Calculated properties

Zn₅Ag in I4/mcm, No. 140; PBEsol; lowest optical phonon at the zone centre (negative if imaginary): -37.04 cm⁻¹
Al₄CaBaSe₄Te₄ in C222, No. 21; AM05; onset of strong absorption (10 per μm): 2.915 eV; reflectance at 589 nm: 24.62 %; refractive index at 589 nm: 2.970; extinction coefficient at 589 nm: 0.000; refractive index at 193 nm: 1.521; extinction coefficient at 193 nm: 2.109
NbCo3Si2 in P4/mmm, on the lattice of NbCo3Al2; PBEsol; density of states within about 0.2 eV of the Fermi level: 0.653 states/eV per atom; spin polarisation near the Fermi level: 8.72 %; largest spin moment on one atom: 0.410 μB
Pb₂FeMn in P4/mmm, No. 123; PBEsol; formation energy: 0.63 eV/atom
Sr2CuO2Cl2 in I4/mmm, +3% uniaxial strain along [110], other dimensions held; LDA; theoretical band gap: 0.00 eV [expt.: unstrained Sr2CuO2Cl2 (I4/mmm): optical gap = 2.0 eV (roughly, at the peak of the charge-transfer exciton, at an unstated temperature, from the optical absorption spectrum)]
Mn₄Sr₂Si₃Ge in Amm2, No. 38, at a pressure of 6 GPa; BEEF-vdW; theoretical band gap: 0.00 eV
Mn₄CaBaSb₄ in Pm, No. 6; HSE06; magnetic moment: 1.58 μB/atom
Sn₃Si in I4̄2d, No. 122; LAK; theoretical band gap: 0.00 eV
Cd₂MgTe₃ in Cc, No. 9, +0.5% axial strain in the [010] direction; MN12-SX; theoretical smallest direct gap: 2.066 eV
AlInP₂ in P3m1, No. 156; PBEsol; formation energy: -0.36 eV/atom
Pb₂AuPt in R3̄m, No. 166; LDA; theoretical band gap: 0.00 eV
AlMn₄Hf₃ in R3̄m, No. 166; PET-OMat-S (machine-learned potential) (remark: without LO-TO splitting); highest zone-center phonon: 287 cm-1